DFT results

[PET-OMat-S (machine-learned potential)] Ta5Mo (space group C2/m): cell volume per atom = 17.8 Å³ per atom
[r2SCAN+rVV10] Zn₂AgCu₃Y (space group Fmm2, No. 42): cell volume per atom = 15.1 Å³ per atom
[LAK] InAgMg (space group F4̄3m, No. 216): cell volume per atom = 24.6 Å³ per atom
[r²SCAN] In2AlGaTe4 (space group Cm): cell volume per atom = 32.5 Å³ per atom
[r²SCAN] arsenopyrite-type FeSbS: cell volume per atom = 16.4 Å³ per atom; vs observed: volume = 16.59 Å³/atom (diffraction)
[r²SCAN] AuBaSi₂P₃ (space group P2₁/m, No. 11): cell volume per atom = 23.6 Å³ per atom
[r²SCAN] Sr₄Te₃ (space group R3̄m, No. 166), uniaxially strained by -1% along [112̄0]: cell volume per atom = 41.3 Å³ per atom
[PET-OMat-S (machine-learned potential)] Pt3Sn (space group P63/mmc): cell volume per atom = 16.7 Å³ per atom; vs observed: Pt3Sn (Pm-3m): volume = 16.00 Å³/atom (diffraction)
[EAM (force field)] CuAu₇ (space group Fm3̄m, No. 225): cell volume per atom = 16.4 Å³ per atom
[rVV10] W₃NbO₈ (space group R3m, No. 160): cell volume per atom = 11.9 Å³ per atom
[HSE06] Zn5S4Te (space group R3m): cell volume per atom = 21.6 Å³ per atom
[HSE06] PbFe₃Ge₂ (space group P6̄m2, No. 187): cell volume per atom = 17.8 Å³ per atom
[r²SCAN] YZnSi (space group I41md): cell volume per atom = 19.6 Å³ per atom
[PBEsol] rock-salt gallium nitride, uniaxially strained by -1% along [001]: cell volume per atom = 9.4 Å³ per atom; vs observed: unstrained GaN (P63mc): volume = 11.52 Å³/atom (diffraction)
[LDA] SnSH₂ (space group Cm, No. 8): cell volume per atom = 19.0 Å³ per atom
[HSE03+SOC] NbLu₂KO₆ (space group R3, No. 146): cell volume per atom = 14.1 Å³ per atom
[MS-B86bl] AlTaTi₂ (space group Fm3̄m, No. 225): cell volume per atom = 16.7 Å³ per atom
[PBEsol] NiMoNbTa (space group F4̄3m, No. 216): cell volume per atom = 15.3 Å³ per atom
[MS-PBEl] MgCd2S2Se (space group Imm2): cell volume per atom = 26.2 Å³ per atom
[r2SCAN+rVV10] zirconium disulfide (ZrS₂) (space group C2/m, No. 12): cell volume per atom = 23.1 Å³ per atom
[PBEsol] PdNiRh₄La₂B₂ (space group I4/mmm, No. 139): cell volume per atom = 14.9 Å³ per atom
[OFR2] Zr₂CSb (space group P6₃/mmc, No. 194): cell volume per atom = 17.7 Å³ per atom
[PBEsol] ZrIn3 (space group I4/mmm), -1.2% biaxial strain in the (001) plane: cell volume per atom = 21.4 Å³ per atom
[r2SCAN+SOC] ordered Hg₀.₈Zn₀.₂S₀.₄Se₀.₆ (space group Imm2, No. 44): cell volume per atom = 26.3 Å³ per atom
[HSEsol] ordered MgZn₀.₂₅Cd₀.₇₅Al (space group P4̄3m, No. 215): cell volume per atom = 21.4 Å³ per atom
[PBEsol] strontium aluminum niobate (Sr₂AlNbO₆) (space group P4/mmm, No. 123): cell volume per atom = 12.0 Å³ per atom
[AM05] RaSe₂ (space group C2/c, No. 15): cell volume per atom = 35.1 Å³ per atom
[PBEsol+D3(BJ)] Al₂BP₂As (space group I4̄m2, No. 119), uniaxially strained by +2% along [100]: cell volume per atom = 18.0 Å³ per atom
[r²SCAN] β-gallium(III) selenide (space group Cc, No. 9), (001) plane strained biaxially by +0.8%: cell volume per atom = 25.5 Å³ per atom; vs observed: unstrained Ga2Se3 (Cc): volume = 24.56 Å³/atom (diffraction)
[HSE06] InYAgNaI₆ (space group R3, No. 146): cell volume per atom = 40.6 Å³ per atom
[BEEF-vdW] CuAu-type copper gallium diselenide: cell volume per atom = 23.2 Å³ per atom; vs observed: CuGaSe2 (I-42d): volume = 21.76 Å³/atom (293 K, diffraction)
[LDA] GeSbTe₃ (space group R3m, No. 160), uniaxially strained by -1.6% along [11̄00]: cell volume per atom = 28.8 Å³ per atom